First-principles data

At the LDA level, a 2D sheet of Ge2S2TeSe (biaxial strain ε∥ = -0.8%) shows a mean density of states in a window of roughly ±0.2 eV centred on EF of 0.323 states/eV per atom, an elastic strain energy of 1.895 meV atom⁻¹ and a mean normal membrane stress (tension positive) of -0.883 N/m.
According to r2SCAN, wurtzite cadmium sulfide [P63mc] has a V/N of 25.4 Å³ per atom. Measurements on it find a volume of 25.12 Å³/atom (diffraction).